| crystal | space group | case | theory | remark | result | measured |
|---|---|---|---|---|---|---|
| Na2CuMnF6 | P4mm | - | PBE+U | - | maximum atom-resolved spin moment 4.600 Bohr magnetons | - |
| In6Se7 | P21/m | - | PET-MAD-S 1.6 (machine-learned potential) | - | mean atomic volume 26.3 Å3/atom | In6Se7 (P21): volume 25.55 Å³/atom (diffraction) |
| HfVO4 | I-4m2 | -2% biaxial strain in the (001) plane | DFT (PBE) | - | mean atomic volume 12.4 Å3/atom | - |
| Sn3C2Ge | I-4m2 | - | PET-MAD-S 1.6 (machine-learned potential) | - | isotropic shear modulus μ (Hill approximation) 16.98 GPa; Young's modulus (Voigt–Reuss–Hill average) 47.53 GPa; elastic stiffness coefficient c11 158.5 GPa; elastic stiffness coefficient c12 29.02 GPa; elastic stiffness coefficient c13 52.26 GPa; elastic stiffness coefficient c33 128.7 GPa | - |
| IrAl3 | R-3m | - | LAK | doubtful | average v_F 6.859 10⁵ m/s | - |
| In5P2Sb3 | R3m | - | PET-MAD-S 1.6+D3(BJ) (machine-learned potential) | - | bulk modulus 51 GPa | - |
| Y3InC | Pm-3m | +1.2% biaxial strain in the (110) plane | DFT (PBEsol) | without LO-TO splitting | highest phonon wavenumber at q = 0 (without LO–TO splitting) 320 cm^-1 | - |
| Nowotny–Juza lithium zinc phosphide | - | +0.5% uniaxial strain along [001] | HSE06@PBE | - | calculated smallest direct gap 2.643 eV | - |
| ZrPI | - | sheet, +1% biaxial strain in its plane | HSE06@PBE | doubtful | electron affinity χ 4.29 eV | - |
| CoZnO2 | P3m1 | P3m1 order with 33% unlike pairs | PBE+U | - | maximum atom-resolved spin moment 2.762 Bohr magnetons | - |
| CdZn5S6 | P3m1 | +3% biaxial strain in the (0001) plane | Stillinger-Weber (force field) | - | E_strained − E_unstrained 15.53 meV/atom; average in-plane stress (σ_xx + σ_yy)/2 (tensile > 0) 4.184 GPa | - |
| CuPt-ordered Ga2PAs | R3m | - | DFT (PBE) | - | a-axis length 3.977 Å; cell parameter along the c axis 19.50 Å; ρ_calc 4.577 g/cc; average distance from each atom to its closest neighbor 2.411 Å | - |
| TiCo2Bi | Fm-3m | - | DFT-LDA | - | mean atomic volume 13.9 Å3/atom | - |
| TiN | P63/mmc | on the lattice of MoN | DFT (PBEsol) | - | electronic density of states at the Fermi level N(E_F) 0.630 states/eV per atom; spin polarization around the Fermi energy 19.28 %; maximum atom-resolved spin moment 0.289 Bohr magnetons | - |
| YSeH | P-6m2 | - | GW (G0W0 from PBE) | - | calculated smallest direct gap 2.986 eV | - |
| Li2TaNbS6 | R3 | -2% biaxial strain in the (0001) plane | PET-OMat-S (machine-learned potential) | - | E_strained − E_unstrained 4.506 meV/atom; average in-plane stress (σ_xx + σ_yy)/2 (tensile > 0) -1.813 GPa | - |
| CdZnSe2 | R3m | +3% biaxial strain in the (0001) plane | DFT (PBEsol) | - | min. optical phonon freq. at Γ (imag. as negative) 42.13 cm^-1 | - |
| PbFCl-type SrFI | - | - | HSE06 hybrid DFT | - | calculated E_g 5.38 eV | - |
| Nb3Ir3SnGeSi2 | Pm | - | rev-vdW-DF2 | - | DOS near E_F (about ±0.2 eV) 0.655 states/eV per atom | - |
| scandium monogermanide | Cmcm | +0.5% biaxial strain in the (100) plane | DFT (PBEsol) | - | a-axis length 3.956 Å; unit-cell parameter b 10.06 Å; cell parameter along the c axis 3.761 Å; ρ_calc 5.219 g/cc; average distance from each atom to its closest neighbor 2.679 Å; shortest Sc–neighbor distance in the first coordination shell 2.750 Å | ScGe (Cmcm): a = 4.007, b = 10.06, c = 3.762 Å (powder, diffraction, on the paper's own axes) |
| RhCo | P-6m2 | +2% biaxial strain in the (0001) plane, other dimensions held | DFT-LDA | - | DOS near E_F (about ±0.2 eV) 1.575 states/eV per atom; average v_F 2.845 10⁵ m/s; spin polarization around the Fermi energy 16.53 %; maximum atom-resolved spin moment 1.602 Bohr magnetons; E_strained − E_unstrained 17.53 meV/atom; average in-plane stress (σ_xx + σ_yy)/2 (tensile > 0) 11.44 GPa | - |
| CeCoO3 | R-3c | - | DFT (PBEsol) | - | magnetic moment 0.20 μ_B/atom | - |
| Zr3GeO8 | Amm2 | - | DFT (PBEsol) | doubtful | hole effective mass (harmonic mean over directions) 1.788 m₀ | - |
| In2PAs | P-4m2 | - | DFT-LDA | - | bulk modulus 65 GPa | - |